[DFT-LDA] rock-salt ZrC, +1.12% [110]/[001] shear strain: calculated band gap = 0.0 eV
[BLYP+D3(BJ)] hexagonal LiO in P63/mmc, at 1.5 GPa: V/N = 8 Å^3/atom; vs experiment: LiO (P63/mmc) at ambient pressure: volume 8.47 Å³/atom (diffraction)
[GGA-PBEsol] B1 TiC, under biaxial strain of +0.8% in the (110) plane: V/N = 10 Å^3/atom; vs experiment: unstrained TiC (Fm-3m): volume 10.13 Å³/atom (diffraction)
[GGA-PBEsol] CaCN2 in R-3m: K0 = 75 GPa
[SevenNet-0 (machine-learned potential)] InAuPdAg in P3m1, No. 156: V/N = 21 Å^3/atom
[WC] Zr4Al2CN in P-3m1: average DOS within approximately ±0.2 eV of the Fermi level = 0.391 states/eV per atom
[PBE+D3] antifluorite K2S, under 6 GPa pressure: V/N = 28 Å^3/atom; vs experiment: K2S (Fm-3m) at ambient pressure: volume 33.65 Å³/atom (diffraction)
[GGA-PBEsol] Ti2TaWN2 in P4mm, No. 99: V/N = 12 Å^3/atom
[r2SCAN+D3(BJ)] ordered In0.25Ga0.75P in P-4m2, No. 115 (remark: doubtful): electron effective mass m* = 0.21 m0
[PBE+D3(BJ)] rutile MgF2, [001] axis strained uniaxially by +2%: V/N = 11 Å^3/atom; vs experiment: unstrained MgF2 (P42/mnm): volume 10.88 Å³/atom (diffraction)
[GGA-PBEsol] MgO in Fm-3m: V/N = 9 Å^3/atom; vs experiment: volume 9.35 Å³/atom (300 K, diffraction)
[GLLB-SC] cubic CaF2, under 5 GPa pressure: hole effective mass mh* harmonically averaged over directions = 2.359 m0
[PET-OMAD-S (machine-learned potential)] thortveitite (Sc2Si2O7): VRH shear modulus G = 69.82 GPa, Hill-averaged Young's modulus = 183.4 GPa, ν_VRH = 0.314, speed of sound (longitudinal, polycrystalline) = 8.706 km/s, shear sound speed (polycrystalline) = 4.536 km/s, θD from the mean sound velocity = 669.8 K; vs experiment: Young's modulus 229 GPa (beta (type C), ceramic, 300 K, nanoindentation)
[GGA-PBEsol] α-LiAlO2 in R-3m: lowest q = 0 optical phonon frequency ν_opt (minus sign if imaginary) = 250.7 cm-1, average lattice thermal conductivity at 300 K = 23.23 W m-1 K-1, κ_lat ⊥ c at 300 K = 29.82 W m-1 K-1, lattice thermal conductivity κL along c at 300 K = 10.07 W m-1 K-1, mean phonon thermal conductivity κph at 300 K, excluding phonon-isotope scattering = 24.11 W m-1 K-1; vs experiment: LiAlO2 (P41212): thermal conductivity 13.5 W/(m K) (300 K, experimental value quoted from Ortiz et al.)
[WC] cubic SrF2 in Fm-3m, No. 225: calculated band gap = 7.0 eV
[DFT-LDA] TiSi in Fm-3m, No. 225: K0 = 130 GPa
[r2SCAN meta-GGA] Li2AuGa in F-43m, No. 216: V/N = 15 Å^3/atom; vs experiment: volume 14.81 Å³/atom (diffraction)
[r2SCAN+SOC] ordered Ta0.5Nb0.5N in Pmm2, No. 25: V/N = 11 Å^3/atom
[HSE06@PBE] antifluorite Li2S in Fm-3m, +2.4% biaxial strain in the (111) plane: calculated smallest valence-to-conduction band gap at the same k-point = 5.095 eV
[r2SCAN meta-GGA] α-WC, under biaxial strain of +1% in the (0001) plane: phonon-limited basal-plane resistivity at 300 K = 13.21 uOhm cm, c-axis resistivity due to electron-phonon scattering at 300 K = 15.43 uOhm cm, λep = 0.160, average distance an electron travels between collisions at 300 K = 22.93 nm; vs experiment: unstrained WC (P-6m2): resistivity 19.2 μΩ cm (printed as conductivity)
[HSE03] B2AsN in P-4m2: calculated smallest valence-to-conduction band gap at the same k-point = 0.569 eV
[GGA-PBEsol] Ti2AlN in P63/mmc, -2.4% biaxial strain in the (0001) plane: εzz (z normal to the (0001) plane) = 1.487 %
[LAK] Be2AlRh3 in P-3m1, No. 164 (remark: doubtful: it includes the strain energy of another functional's geometry): enthalpy of formation = -0.8 eV/atom
[LDA+SOC] NaCl-type HfC: average DOS within approximately ±0.2 eV of the Fermi level = 0.135 states/eV per atom